Relaxed structures from a DFT study of Au on Pb's site in PbTiO3 (P4mm)

They can include metastable forms and reference structures, such as a clean host or a free molecule. Learned potentials proposed many of the starting structures, and made any amorphous part.

A periodic cell (AuO36Pb11Ti12, charge +1), relaxed in r2SCAN with forces of up to 0.11 eV/Å left:
60
Lattice="7.6846 -3.8423 4.4826 3.8423 7.6846 -4.4826 -3.8423 7.6846 4.4826" pbc="T T T"
Au 3.84 7.686 -3.066
O 3.844 5.711 -2.863
Ti 5.885 5.665 -2.425
O 1.877 5.734 -0.663
O 5.816 5.743 -0.67
O 1.886 9.654 -0.652
O 2.007 1.98 -0.534
Pb 7.702 3.849 -0.009
Pb 3.872 3.892 -0.019
Pb 7.645 7.748 0.041
Pb 3.905 11.48 0.044
Pb -0.04 7.684 0.072
Pb 3.861 7.712 0.184
O 1.976 0 1.615
O 3.864 1.924 1.622
O 7.669 1.915 1.642
O -0.001 1.976 1.616
O 5.765 3.844 1.62
O 1.921 3.873 1.626
O 9.552 3.855 1.62
O 3.83 5.765 1.629
O 5.762 -0.007 1.661
O -0.012 5.764 1.664
O 7.659 5.767 1.659
O 1.915 7.687 1.652
O 5.756 7.69 1.67
O -0.003 9.601 1.669
O 3.846 9.604 1.677
O 1.918 11.503 1.665
Ti 2.03 2.039 2.038
Ti 9.507 1.811 2.068
Ti 5.762 1.925 2.083
Ti 5.733 5.744 2.103
Ti 1.895 5.775 2.094
Ti 9.496 5.879 2.078
Ti 1.908 9.59 2.122
Ti 5.784 9.617 2.212
O 5.764 1.933 3.843
O 1.971 1.973 3.794
O 5.698 -1.837 3.94
O 5.743 5.741 3.859
O 1.93 5.76 3.853
O 1.921 9.588 3.878
O -1.844 5.693 3.95
O 5.704 9.535 3.953
Pb 7.638 0.026 4.483
Pb 3.816 7.614 4.526
Pb 0.03 7.658 4.487
Pb 7.67 7.663 4.494
Pb 3.844 3.839 4.639
O 5.756 0.038 6.147
O 0.037 5.754 6.145
O 3.842 1.911 6.212
O 1.908 3.841 6.212
O 5.779 3.84 6.208
O 3.855 5.77 6.215
O 5.765 7.653 6.163
Ti 5.755 1.947 6.692
Ti 5.772 5.733 6.691
Ti 1.963 5.764 6.681

A periodic cell (AuO36Pb11Ti12, charge +3), relaxed in r2SCAN with forces of up to 0.38 eV/Å left:
60
Lattice="7.6846 -3.8423 4.4826 3.8423 7.6846 -4.4826 -3.8423 7.6846 4.4826" pbc="T T T"
Au 3.856 7.844 -3.394
O 3.791 5.834 -3.085
Ti 5.805 5.665 -2.449
O 1.996 5.801 -0.803
O 5.65 5.693 -0.685
O 1.915 9.529 -0.737
O 2.011 1.912 -0.523
Pb 7.387 3.78 -0.116
Pb 3.793 3.911 0.043
Pb 0.062 3.973 0.033
Pb 0.012 7.639 0.078
Pb 3.822 7.639 0.149
Pb 7.57 7.779 0.071
Pb 3.837 11.413 0.091
O 9.723 4.534 0.397
O 0.052 2.073 1.597
O 7.741 2.06 1.634
O 5.706 3.829 1.637
O 7.67 5.716 1.648
O 1.961 3.898 1.746
O 5.77 7.672 1.682
O -0.004 9.564 1.669
O 3.814 9.59 1.73
O 1.865 11.483 1.675
O 1.84 0.013 1.784
O 5.847 -0.034 1.809
O 3.853 1.849 1.763
O 0.03 5.737 1.758
O 3.808 5.782 1.752
O 1.913 7.647 1.754
Ti 9.578 1.694 1.933
Ti 9.495 5.972 2.01
Ti 5.795 1.903 2.123
Ti 5.734 5.727 2.137
Ti 2.033 2.053 2.17
Ti -1.898 9.506 2.215
Ti 1.881 9.544 2.168
Ti 5.759 9.571 2.243
Ti -1.919 5.809 2.275
Ti 1.902 5.775 2.305
O 1.966 1.967 3.925
O 5.822 1.958 3.878
O 5.786 5.732 3.89
O 1.891 9.567 3.937
O 5.912 -1.952 4.002
O -1.818 5.74 4.018
O 5.665 9.464 3.987
O 1.918 5.762 4.099
Pb 3.828 7.603 4.491
Pb 7.7 7.574 4.451
Pb 3.922 3.758 4.618
Pb -0.041 7.696 4.572
O 5.751 0.078 6.188
O 3.84 1.908 6.249
O 5.801 3.805 6.218
O 3.863 5.705 6.189
O 5.771 7.593 6.181
O 1.881 3.832 6.26
O -0.008 5.789 6.258
Ti 1.987 5.692 6.477

A periodic cell (AuO36Pb11Ti12, charge -1), relaxed in r2SCAN with forces of up to 0.12 eV/Å left:
60
Lattice="7.6846 -3.8423 4.4826 3.8423 7.6846 -4.4826 -3.8423 7.6846 4.4826" pbc="T T T"
Au 3.823 7.679 -4.449
O 3.837 5.703 -2.693
Ti 5.745 5.787 -2.334
O 1.902 1.903 -0.581
O 1.893 5.745 -0.57
O 5.793 5.752 -0.571
O 1.903 9.632 -0.574
Pb -0.009 3.805 0.114
Pb 3.845 3.846 0.085
Pb 7.739 3.848 0.108
Pb 0.004 7.692 0.084
Pb 3.856 7.704 0.102
Pb 7.7 7.682 0.093
Pb 3.82 11.534 0.1
Pb -0.01 11.565 0.126
O 3.852 1.94 1.646
O 5.751 -0.018 1.68
O 7.68 1.891 1.651
O 1.937 3.847 1.654
O 5.779 3.846 1.665
O -0.01 5.762 1.679
O 3.851 5.772 1.653
O 7.689 5.787 1.655
O 1.922 7.69 1.658
O 5.768 7.706 1.666
O -0.01 9.605 1.692
O 3.852 9.606 1.679
O 1.928 11.524 1.675
O 1.987 -0.005 1.784
O -0.004 1.971 1.771
O 9.521 3.844 1.811
Ti 1.903 1.9 2.12
Ti 5.766 1.918 2.103
Ti 9.624 1.938 2.149
Ti 9.628 5.745 2.145
Ti 1.916 5.759 2.1
Ti 5.778 5.768 2.1
Ti 1.918 9.613 2.124
Ti 5.788 9.63 2.134
O 5.789 -1.949 3.901
O 5.764 1.93 3.861
O 1.951 1.953 3.881
O -1.937 5.787 3.901
O 1.929 5.756 3.858
O 5.778 5.764 3.858
O 1.928 9.603 3.882
O 5.799 9.63 3.895
Pb 3.836 3.84 4.543
Pb -0.042 7.673 4.597
Pb 3.849 7.684 4.584
O 3.846 1.922 6.128
O 1.915 3.84 6.124
O 5.77 3.843 6.126
O 3.836 5.76 6.123
O 5.745 0.016 6.162
O 0.01 5.736 6.158
O 5.737 7.668 6.163
Ti 5.748 1.937 6.621
Ti 1.932 5.745 6.62
Ti 5.745 5.746 6.624

A periodic cell (AuO36Pb11Ti12, atomic moments summing to 0.9 μB), relaxed in r2SCAN with forces of up to 0.11 eV/Å left:
60
Lattice="7.6846 -3.8423 4.4826 3.8423 7.6846 -4.4826 -3.8423 7.6846 4.4826" pbc="T T T"
Au 3.841 7.684 -3.181
O 3.846 5.599 -2.793
Ti 5.858 5.694 -2.42
O 1.878 5.741 -0.66
O 5.822 5.748 -0.666
O 1.883 9.648 -0.654
O 1.989 1.973 -0.538
Pb 7.705 3.847 0.019
Pb 3.87 3.879 -0.009
Pb 7.656 7.738 0.048
Pb -0.015 11.516 0.044
Pb -0.035 7.684 0.073
Pb 3.863 7.715 0.146
Pb 3.891 11.489 0.05
O 7.656 1.868 1.639
O 3.877 1.972 1.599
O 1.96 3.882 1.6
O 5.793 3.856 1.63
O 3.846 5.783 1.615
O 7.653 5.816 1.647
O 1.913 7.687 1.631
O 2.095 0.002 1.675
O 5.728 -0.021 1.675
O -0.002 2.088 1.676
O 9.435 3.849 1.685
O -0.013 5.753 1.663
O 5.755 7.703 1.659
O -0.006 9.612 1.673
O 3.853 9.589 1.666
O 1.958 11.492 1.653
Ti 2.004 2.007 2.027
Ti 9.53 1.844 2.068
Ti 5.761 1.926 2.084
Ti 1.907 5.767 2.079
Ti 5.75 5.756 2.102
Ti 9.524 5.849 2.073
Ti 1.918 9.597 2.114
Ti 5.781 9.615 2.208
O 5.75 1.947 3.844
O 1.985 1.982 3.784
O 1.94 5.745 3.836
O 5.698 -1.863 3.946
O -1.855 5.704 3.948
O 5.747 5.75 3.86
O 1.93 9.59 3.87
O 5.71 9.541 3.954
Pb 7.642 0.018 4.507
Pb 0.021 7.657 4.515
Pb 3.838 3.834 4.625
Pb 3.821 7.625 4.554
O 5.723 0.049 6.141
O 0.044 5.706 6.128
O 3.837 1.927 6.206
O 1.913 3.828 6.202
O 5.78 3.842 6.197
O 3.838 5.752 6.208
O 5.722 7.641 6.155
Ti 5.748 1.942 6.684
Ti 5.759 5.74 6.684
Ti 1.945 5.75 6.682

A periodic cell (AuO36Pb11Ti12, charge +2, atomic moments summing to 0.9 μB), relaxed in r2SCAN with forces of up to 0.30 eV/Å left:
60
Lattice="7.6846 -3.8423 4.4826 3.8423 7.6846 -4.4826 -3.8423 7.6846 4.4826" pbc="T T T"
O 3.87 5.645 -2.419
Ti 5.757 5.645 -2.221
O 2.022 9.566 -0.736
O 2.059 1.987 -0.549
O 5.865 5.649 -0.459
O 1.769 5.782 -0.517
Pb 7.677 3.787 0.042
Pb 3.864 3.875 0.022
Pb 3.779 7.764 0.032
Pb -0.054 7.768 0.071
Pb -0.038 11.482 0.091
Pb 3.848 11.571 0.092
O 0.724 0.748 1.521
O 9.677 3.852 1.572
O 5.755 7.711 1.619
O 5.764 0.025 1.712
O 7.721 1.943 1.678
O 1.744 3.836 1.726
O 5.792 3.856 1.696
O 3.781 5.727 1.671
O -0.056 5.841 1.718
O 7.644 5.78 1.731
O 1.92 7.722 1.662
O 0.007 9.641 1.681
O 3.849 9.63 1.655
O 1.962 11.514 1.692
O 3.892 1.968 1.762
O 1.976 0.012 1.854
Ti 9.422 5.786 2.004
Ti 5.793 9.641 1.989
Ti 5.831 1.961 2.147
Ti 1.863 5.825 2.107
Ti 5.665 5.794 2.082
Ti 9.629 1.92 2.211
Ti 2.095 2.07 2.155
Ti 1.919 9.6 2.154
O 5.712 5.846 3.847
O 5.983 9.685 3.78
O 5.891 1.918 3.913
O 1.868 2.022 3.916
O 1.903 5.852 3.868
O -2.243 6.012 3.878
O 1.897 9.616 3.919
O 5.744 -1.863 4.006
Pb 3.824 0.031 4.497
Pb 7.623 0.148 4.481
Pb 0.033 7.66 4.549
Au 7.42 11.092 4.527
Pb 3.837 3.985 4.564
Pb 3.839 7.661 4.604
O 3.853 1.927 5.994
O 1.887 3.909 6.124
O 5.736 3.9 6.128
O 5.855 -0.016 6.179
O 3.821 5.814 6.218
O -0.034 5.852 6.227
O 5.758 7.72 6.173
Ti 5.694 2.022 6.601
Ti 1.921 5.795 6.72
Ti 5.761 5.794 6.689

A periodic cell (AuO36Pb11Ti12, charge -1), relaxed in r2SCAN with forces of up to 0.15 eV/Å left:
60
Lattice="7.6846 -3.8423 4.4826 3.8423 7.6846 -4.4826 -3.8423 7.6846 4.4826" pbc="T T T"
O 3.828 5.694 -2.638
Ti 5.729 5.776 -2.319
O 1.872 1.874 -0.591
O 5.81 5.746 -0.555
O 1.935 9.625 -0.572
O 1.869 5.742 -0.537
Pb -0.028 3.771 0.089
Pb 3.833 3.848 0.093
Pb 7.72 3.845 0.119
Pb -0.008 7.682 0.088
Pb 3.849 7.72 0.123
Pb 7.693 7.666 0.084
Pb 3.819 11.525 0.09
Pb -0.021 11.572 0.141
O 5.718 -0.012 1.655
O -0.027 1.892 1.682
O 7.67 1.866 1.654
O 3.824 1.96 1.653
O 1.869 3.834 1.654
O 5.794 3.844 1.666
O 3.839 5.73 1.668
O -0.03 5.801 1.693
O 7.688 5.802 1.67
O 1.936 7.691 1.667
O 5.738 7.701 1.712
O -0.021 9.582 1.703
O 3.852 9.619 1.721
O 1.91 11.518 1.675
O 1.997 -0.025 1.771
O 9.484 3.828 1.838
Ti 1.877 1.887 2.102
Ti 5.752 1.916 2.095
Ti 9.616 5.729 2.146
Ti 1.897 5.754 2.094
Ti 5.768 5.775 2.116
Ti 1.915 9.613 2.141
Ti 5.796 9.645 2.148
Ti 9.614 1.946 2.178
O 5.728 -1.914 3.866
O 1.88 1.929 3.862
O 5.753 1.915 3.854
O 1.911 5.746 3.852
O -1.976 5.791 3.885
O 5.77 5.752 3.872
O 1.908 9.62 3.897
O 5.889 9.707 3.911
Au 7.659 11.49 4.427
Pb 3.828 3.841 4.525
Pb -0.082 7.663 4.581
Pb 3.826 7.679 4.594
O 3.833 1.897 6.098
O 1.924 3.837 6.104
O 5.726 3.843 6.111
O -0.008 5.714 6.127
O 3.816 5.781 6.107
O 5.768 0.006 6.16
O 5.738 7.67 6.164
Ti 5.739 1.929 6.604
Ti 5.733 5.743 6.612
Ti 1.903 5.751 6.593

A periodic cell (AuO36Pb11Ti12, charge -1), relaxed in r2SCAN with forces of up to 0.12 eV/Å left:
60
Lattice="7.6846 -3.8423 4.4826 3.8423 7.6846 -4.4826 -3.8423 7.6846 4.4826" pbc="T T T"
O 3.827 5.708 -2.702
Ti 5.748 5.806 -2.362
O 1.902 1.951 -0.591
O 5.788 5.819 -0.6
O 1.893 5.732 -0.549
O 1.879 9.652 -0.525
Pb -0.013 3.821 0.137
Pb 3.84 3.845 0.09
Pb 7.756 3.855 0.111
Pb 0.01 7.694 0.093
Pb 3.867 7.693 0.097
Pb 7.707 7.688 0.102
Pb -0.017 11.598 0.121
Pb 3.824 11.554 0.089
O 7.691 1.932 1.638
O 1.923 0.019 1.681
O 5.801 -0.008 1.697
O 3.859 1.913 1.653
O 1.965 3.847 1.674
O 5.763 3.858 1.675
O -0.007 5.742 1.704
O 3.855 5.802 1.669
O 7.694 5.782 1.656
O 1.902 7.699 1.674
O 5.792 7.712 1.663
O -0.009 9.639 1.697
O 3.855 9.605 1.668
O 1.951 11.551 1.674
O -0.011 2.019 1.842
O 9.54 3.86 1.843
Ti 1.895 1.904 2.13
Ti 5.783 1.92 2.108
Ti 1.924 5.776 2.118
Ti 5.788 5.771 2.11
Ti 1.921 9.634 2.115
Ti 5.786 9.638 2.113
Ti 9.632 1.963 2.171
Ti 9.632 5.76 2.194
O 5.889 -2.045 3.876
O 1.977 1.893 3.891
O 5.785 1.938 3.865
O -1.95 5.796 3.924
O 1.932 5.768 3.874
O 5.795 5.771 3.867
O 1.934 9.624 3.872
O 5.795 9.661 3.871
Pb 3.865 3.842 4.533
Pb -0.043 7.695 4.595
Pb 3.86 7.709 4.579
O 3.854 1.951 6.127
O 1.905 3.849 6.087
O 5.793 3.851 6.146
O 3.854 5.745 6.09
O 5.722 7.692 6.148
O 5.724 0.025 6.184
O 0.018 5.79 6.164
Ti 5.749 1.949 6.643
Ti 1.965 5.739 6.596
Ti 5.758 5.775 6.618
Au 3.808 3.843 8.877

A periodic cell (AuO69Pb22Ti23, charge +1), relaxed in r2SCAN:
115
Lattice="-11.5269 3.8423 0 0 -11.5269 4.4826 -3.8423 7.6846 8.9651" pbc="T T T"
Au -11.519 3.852 1.43
O -1.968 0.013 1.639
O -11.523 1.875 1.628
O -9.543 3.851 1.637
O -3.866 -1.92 1.665
O -9.603 -0.026 1.674
O -5.753 0.012 1.676
O -7.655 1.927 1.671
O -3.853 1.934 1.677
Ti -9.614 -1.951 2.135
Ti -2.025 -2.028 2.08
Ti -5.787 -1.902 2.124
Ti -9.497 1.819 2.087
Ti -5.754 1.935 2.141
Ti -2.013 2.046 2.107
O -1.952 -1.951 3.829
O -9.571 1.893 3.836
O -5.758 -5.76 3.899
O -1.905 -5.775 3.891
O -9.61 -1.926 3.894
O -5.767 -1.91 3.884
O -5.759 1.93 3.898
O -1.947 1.969 3.856
O -9.554 5.801 3.853
O -1.984 -9.533 3.968
O -9.526 -5.692 3.979
Pb -7.664 -7.669 4.508
Pb -3.866 -7.633 4.532
Pb -11.52 -3.814 4.515
Pb -7.637 -3.791 4.55
Pb -3.843 -3.824 4.584
Pb -11.515 0.015 4.574
Pb -7.663 0.009 4.602
Pb -3.84 0.014 4.586
Pb -7.652 3.863 4.606
Pb -3.841 3.883 4.632
Pb -11.516 3.855 4.68
O -11.517 -5.701 6.13
O -5.757 -7.674 6.164
O -1.908 -7.644 6.166
O -7.643 -5.748 6.167
O -3.821 -5.748 6.162
O -9.596 -3.801 6.171
O -5.749 -3.83 6.166
O -1.911 -3.821 6.152
O -11.515 -1.902 6.161
O -7.678 -1.902 6.183
O -3.832 -1.908 6.159
O -9.601 0.019 6.168
O -5.748 0.007 6.17
O -11.521 1.934 6.165
O -7.68 1.928 6.186
O -3.834 1.93 6.184
O -13.44 3.85 6.165
O -9.596 3.846 6.17
O -5.759 3.847 6.2
O -11.52 5.768 6.173
O -7.673 5.765 6.194
O -13.438 7.689 6.201
Ti -5.717 -5.753 6.628
Ti -1.901 -5.717 6.623
Ti -9.481 -5.643 6.585
Ti -9.601 -1.883 6.638
Ti -5.753 -1.917 6.63
Ti -1.927 -1.917 6.631
Ti -9.597 1.92 6.639
Ti -5.757 1.92 6.635
Ti -13.45 5.775 6.64
Ti -9.585 5.775 6.627
Ti -5.747 5.77 6.713
O -5.731 -5.75 8.384
O -13.443 -1.888 8.378
O -9.607 -1.901 8.396
O -5.737 -1.927 8.387
O -13.457 1.912 8.384
O -9.607 1.925 8.396
O -5.753 1.916 8.395
O -13.448 5.763 8.396
O -9.595 5.774 8.386
O -5.83 5.698 8.457
O -13.364 9.538 8.455
Pb -7.724 3.798 9.023
Pb -3.839 3.818 8.988
Pb -11.489 7.65 9.014
Pb -7.678 7.698 8.987
Pb -11.532 -3.815 9.089
Pb -7.641 -3.831 9.104
Pb -11.546 0.001 9.108
Pb -7.671 -0.027 9.093
Pb -3.841 -0.043 9.092
Pb -11.548 3.81 9.094
Pb -3.833 -3.843 9.156
O -3.84 1.916 10.645
O -5.758 3.814 10.636
O -11.533 5.761 10.647
O -3.834 -5.775 10.732
O -9.598 -3.841 10.663
O -5.771 -3.847 10.726
O -11.525 -1.923 10.675
O -7.673 -1.92 10.676
O -3.835 -1.914 10.728
O -13.426 -0.002 10.732
O -9.603 0.004 10.669
O -5.756 -0.017 10.672
O -11.529 1.923 10.681
O -7.68 1.915 10.657
O -13.446 3.826 10.676
O -9.607 3.847 10.652
Ti -9.598 -1.914 11.104
Ti -9.604 1.932 11.102
Ti -5.757 1.889 11.098
Ti -13.445 -1.914 11.194
Ti -5.745 -1.936 11.19
Ti -13.45 1.906 11.2
O -9.598 -1.916 12.866

A periodic cell (AuO69Pb22Ti23, charge -1), relaxed in r2SCAN:
115
Lattice="-11.5269 3.8423 0 0 -11.5269 4.4826 -3.8423 7.6846 8.9651" pbc="T T T"
Au -0.01 -0.005 0.006
O -3.845 -1.945 1.684
O -9.595 -0.003 1.692
O -5.753 -0.004 1.693
O -7.684 1.904 1.686
O -3.849 1.94 1.684
O -1.992 -0.001 1.808
O -11.53 1.865 1.799
O -9.549 3.843 1.793
Ti -9.608 -1.916 2.145
Ti -5.756 -1.922 2.138
Ti -5.766 1.923 2.138
Ti -1.899 -1.899 2.166
Ti -9.628 1.947 2.164
Ti -1.901 1.9 2.161
O -9.639 -5.791 3.913
O -5.767 -5.766 3.903
O -1.925 -5.759 3.904
O -9.606 -1.913 3.902
O -5.759 -1.919 3.897
O -1.934 -1.935 3.93
O -9.592 1.913 3.928
O -5.766 1.927 3.899
O -1.934 1.942 3.926
O -9.596 5.776 3.92
Pb -7.747 -7.687 4.613
Pb -3.848 -7.693 4.606
Pb -11.532 -3.9 4.609
Pb -7.698 -3.848 4.6
Pb -3.843 -3.84 4.585
Pb -11.528 -0.001 4.585
Pb -7.687 0.009 4.588
Pb -3.837 0.008 4.586
Pb -3.843 3.843 4.594
Pb -11.525 3.85 4.596
Pb -7.685 3.856 4.601
O -5.78 -7.682 6.167
O -1.937 -7.686 6.16
O -3.851 -5.76 6.163
O -7.689 -5.744 6.16
O -9.596 -3.84 6.161
O -5.763 -3.837 6.162
O -1.924 -3.847 6.167
O -11.528 -1.927 6.169
O -7.685 -1.915 6.163
O -3.846 -1.919 6.167
O -9.608 -0.003 6.17
O -5.764 0.006 6.169
O -11.527 1.922 6.169
O -7.683 1.923 6.177
O -3.846 1.923 6.179
O -13.45 3.846 6.173
O -9.607 3.844 6.177
O -5.761 3.853 6.192
O -11.53 5.767 6.182
O -7.678 5.77 6.194
O -13.457 7.695 6.194
O -11.532 -5.712 6.27
Ti -9.632 -5.785 6.637
Ti -5.777 -5.764 6.611
Ti -1.922 -5.775 6.61
Ti -9.61 -1.929 6.617
Ti -5.767 -1.915 6.615
Ti -1.923 -1.923 6.61
Ti -9.606 1.917 6.621
Ti -5.764 1.927 6.634
Ti -13.453 5.771 6.633
Ti -9.604 5.766 6.636
Ti -5.746 5.785 6.645
O -5.776 -5.764 8.371
O -13.45 -1.931 8.37
O -9.609 -1.931 8.378
O -5.769 -1.92 8.373
O -13.45 1.916 8.368
O -9.613 1.912 8.379
O -5.769 1.912 8.39
O -13.451 5.755 8.39
O -9.611 5.757 8.392
O -5.73 5.794 8.403
O -13.48 9.633 8.402
Pb -11.538 -3.842 9.086
Pb -7.696 -3.847 9.075
Pb -3.847 -3.843 9.055
Pb -11.531 -0.007 9.08
Pb -7.683 -0.012 9.092
Pb -3.845 0.008 9.084
Pb -11.537 3.832 9.093
Pb -7.679 3.842 9.098
Pb -3.844 3.897 9.108
Pb -11.531 7.691 9.099
Pb -7.629 7.685 9.102
O -3.845 -5.766 10.63
O -5.772 -3.843 10.626
O -3.846 -1.918 10.626
O -13.448 -0.001 10.626
O -9.611 -3.841 10.664
O -11.539 -1.916 10.673
O -7.682 -1.926 10.671
O -9.61 -0.006 10.655
O -5.762 -0.009 10.667
O -11.541 1.91 10.667
O -7.692 1.909 10.658
O -3.845 1.922 10.662
O -13.455 3.833 10.667
O -9.614 3.831 10.653
O -5.78 3.836 10.655
O -11.526 5.755 10.653
Ti -13.468 -1.902 11.127
Ti -9.61 -1.923 11.122
Ti -5.749 -1.938 11.122
Ti -13.471 1.904 11.12
Ti -9.615 1.915 11.113
Ti -5.765 1.923 11.113
O -5.737 -1.957 12.88
O -9.611 -1.925 12.876

A periodic cell (AuO69Pb22Ti23, atomic moments summing to 0.9 μB), relaxed in r2SCAN:
115
Lattice="-11.5269 3.8423 0 0 -11.5269 4.4826 -3.8423 7.6846 8.9651" pbc="T T T"
Au -11.519 3.849 1.251
O -3.869 -1.967 1.662
O -9.563 -0.035 1.672
O -5.727 -0.001 1.688
O -2.078 0.008 1.708
O -11.519 1.762 1.702
O -7.647 1.882 1.672
O -3.863 1.972 1.671
O -9.433 3.85 1.714
Ti -1.988 -1.994 2.094
Ti -9.604 -1.94 2.145
Ti -5.772 -1.918 2.13
Ti -9.524 1.851 2.103
Ti -5.754 1.934 2.141
Ti -1.982 2.011 2.108
O -1.952 -1.952 3.846
O -5.756 -5.752 3.907
O -1.92 -5.756 3.898
O -9.597 -1.909 3.902
O -5.752 -1.913 3.89
O -9.562 1.889 3.855
O -5.755 1.932 3.901
O -1.951 1.972 3.86
O -9.551 5.809 3.861
O -1.969 -9.553 3.973
O -9.548 -5.712 3.985
Pb -7.679 -7.676 4.55
Pb -11.525 -3.831 4.55
Pb -3.868 -7.643 4.561
Pb -7.648 -3.8 4.57
Pb -3.843 -3.824 4.58
Pb -11.519 0.011 4.57
Pb -7.664 0.009 4.597
Pb -3.833 0.013 4.576
Pb -11.515 3.854 4.633
Pb -7.656 3.861 4.603
Pb -3.839 3.876 4.628
O -13.433 3.852 6.15
O -5.783 -7.665 6.179
O -1.949 -7.637 6.158
O -7.641 -5.704 6.165
O -3.832 -5.735 6.165
O -11.517 -5.593 6.193
O -9.565 -3.791 6.164
O -5.742 -3.816 6.17
O -1.911 -3.821 6.153
O -11.518 -1.912 6.167
O -7.67 -1.887 6.185
O -3.829 -1.902 6.159
O -9.605 0.019 6.161
O -5.743 0.012 6.164
O -11.522 1.936 6.15
O -7.678 1.927 6.182
O -3.83 1.927 6.179
O -9.6 3.847 6.154
O -5.757 3.849 6.201
O -11.52 5.765 6.156
O -7.671 5.763 6.198
O -13.44 7.692 6.203
Ti -9.517 -5.675 6.59
Ti -5.731 -5.743 6.63
Ti -1.911 -5.727 6.621
Ti -9.597 -1.889 6.632
Ti -5.749 -1.909 6.631
Ti -1.923 -1.914 6.619
Ti -9.6 1.922 6.625
Ti -5.753 1.921 6.635
Ti -13.445 5.771 6.634
Ti -9.59 5.77 6.624
Ti -5.745 5.77 6.713
O -5.743 -5.743 8.389
O -13.45 -1.896 8.378
O -9.603 -1.909 8.391
O -5.736 -1.922 8.389
O -13.453 1.915 8.375
O -9.618 1.916 8.382
O -5.758 1.901 8.392
O -13.437 5.745 8.389
O -9.607 5.752 8.381
O -5.809 5.712 8.459
O -13.386 9.552 8.459
Pb -7.71 3.806 9.045
Pb -3.839 3.837 9.031
Pb -11.491 7.658 9.043
Pb -7.664 7.693 9.023
Pb -11.534 -3.821 9.086
Pb -7.651 -3.836 9.107
Pb -3.837 -3.844 9.144
Pb -11.546 -0.004 9.109
Pb -7.672 -0.024 9.096
Pb -3.841 -0.026 9.104
Pb -11.546 3.816 9.099
O -5.795 3.804 10.633
O -3.836 -5.771 10.721
O -9.601 -3.841 10.661
O -5.766 -3.848 10.719
O -11.533 -1.924 10.675
O -7.673 -1.919 10.682
O -3.836 -1.921 10.719
O -13.435 -0.003 10.72
O -9.61 -0.004 10.663
O -5.753 -0.02 10.679
O -11.539 1.913 10.684
O -7.69 1.896 10.657
O -3.838 1.927 10.659
O -13.45 3.823 10.686
O -9.615 3.828 10.652
O -11.523 5.748 10.653
Ti -9.603 -1.918 11.113
Ti -9.61 1.922 11.114
Ti -5.765 1.9 11.105
Ti -13.451 -1.913 11.196
Ti -5.745 -1.937 11.192
Ti -13.455 1.904 11.204
O -9.601 -1.919 12.87

A periodic cell (AuO36Pb11Ti12, charge +1), relaxed in HSE06:
60
Lattice="7.6846 -3.8423 4.4826 3.8423 7.6846 -4.4826 -3.8423 7.6846 4.4826" pbc="T T T"
Au 3.839 7.685 -3.04
O 3.841 5.729 -2.854
Ti 5.886 5.662 -2.417
O 1.87 5.724 -0.686
O 5.825 5.731 -0.7
O 1.876 9.661 -0.68
O 1.998 1.976 -0.575
Pb 7.707 3.847 0.027
Pb 3.88 3.894 0.021
Pb -0.033 7.684 0.119
Pb 7.639 7.75 0.081
Pb -0.019 11.51 0.051
Pb 3.91 11.481 0.082
Pb 3.861 7.711 0.205
O 1.957 -0.001 1.614
O 3.861 1.924 1.618
O 7.669 1.915 1.642
O -0.005 1.958 1.618
O 5.764 3.847 1.62
O 1.922 3.869 1.62
O 9.568 3.851 1.627
O 3.837 5.767 1.628
O 5.76 -0.004 1.653
O -0.007 5.761 1.663
O 7.661 5.766 1.654
O 1.921 7.685 1.653
O 5.758 7.69 1.666
O -0.002 9.602 1.668
O 3.846 9.603 1.668
O 1.92 11.505 1.66
Ti 2.031 2.04 2.043
Ti 9.5 1.81 2.085
Ti 5.759 1.927 2.091
Ti 5.738 5.744 2.113
Ti 1.899 5.77 2.101
Ti 9.492 5.878 2.089
Ti 1.909 9.591 2.123
Ti 5.783 9.619 2.212
O 5.759 1.93 3.812
O 1.98 1.98 3.762
O 5.749 5.743 3.831
O 1.929 5.758 3.821
O 1.921 9.594 3.842
O 5.7 -1.841 3.898
O -1.847 5.698 3.91
O 5.71 9.542 3.915
Pb 7.636 0.022 4.516
Pb 0.027 7.66 4.512
Pb 3.809 7.617 4.562
Pb 3.848 3.841 4.673
O 5.757 0.03 6.143
O 0.031 5.758 6.136
O 3.842 1.911 6.208
O 1.91 3.841 6.205
O 5.778 3.838 6.206
O 3.85 5.771 6.206
O 5.762 7.657 6.157
Ti 5.759 1.944 6.689
Ti 5.769 5.735 6.687
Ti 1.957 5.766 6.675

A periodic cell (AuO36Pb11Ti12, charge -1), relaxed in HSE06 with forces of up to 0.10 eV/Å left:
60
Lattice="7.6846 -3.8423 4.4826 3.8423 7.6846 -4.4826 -3.8423 7.6846 4.4826" pbc="T T T"
Au 3.824 7.678 -4.435
O 3.836 5.702 -2.699
Ti 5.742 5.79 -2.325
O 1.899 1.899 -0.615
O 1.893 5.745 -0.597
O 5.79 5.752 -0.603
O 1.903 9.631 -0.601
Pb -0.009 3.805 0.149
Pb 3.843 3.842 0.119
Pb 7.737 3.844 0.146
Pb 0.004 7.692 0.114
Pb 3.851 7.706 0.133
Pb 7.699 7.682 0.124
Pb 3.826 11.533 0.129
Pb -0.008 11.567 0.159
O 3.851 1.936 1.643
O 1.935 3.847 1.649
O 3.853 5.77 1.648
O 5.755 -0.016 1.675
O 7.68 1.892 1.651
O 5.777 3.847 1.661
O -0.009 5.764 1.678
O 7.687 5.787 1.651
O 1.921 7.69 1.655
O 5.769 7.702 1.662
O -0.009 9.605 1.69
O 3.851 9.607 1.673
O 1.929 11.524 1.671
O 1.985 -0.005 1.77
O -0.005 1.973 1.763
O 9.525 3.843 1.796
Ti 1.899 1.898 2.131
Ti 5.766 1.92 2.112
Ti 1.918 5.759 2.109
Ti 5.779 5.768 2.113
Ti 1.919 9.614 2.132
Ti 5.785 9.627 2.138
Ti 9.625 1.945 2.163
Ti 9.63 5.743 2.158
O 5.766 1.93 3.83
O 1.932 5.755 3.825
O 5.777 5.764 3.83
O 1.926 9.602 3.849
O 5.787 -1.95 3.861
O 1.949 1.948 3.851
O -1.939 5.786 3.866
O 5.8 9.631 3.858
Pb 3.837 3.839 4.569
Pb -0.042 7.671 4.636
Pb 3.849 7.688 4.619
O 3.845 1.928 6.129
O 1.923 3.84 6.126
O 5.765 3.845 6.132
O 3.836 5.756 6.127
O 5.746 0.015 6.157
O 0.008 5.734 6.153
O 5.739 7.671 6.16
Ti 5.751 1.934 6.628
Ti 1.929 5.748 6.623
Ti 5.748 5.752 6.633
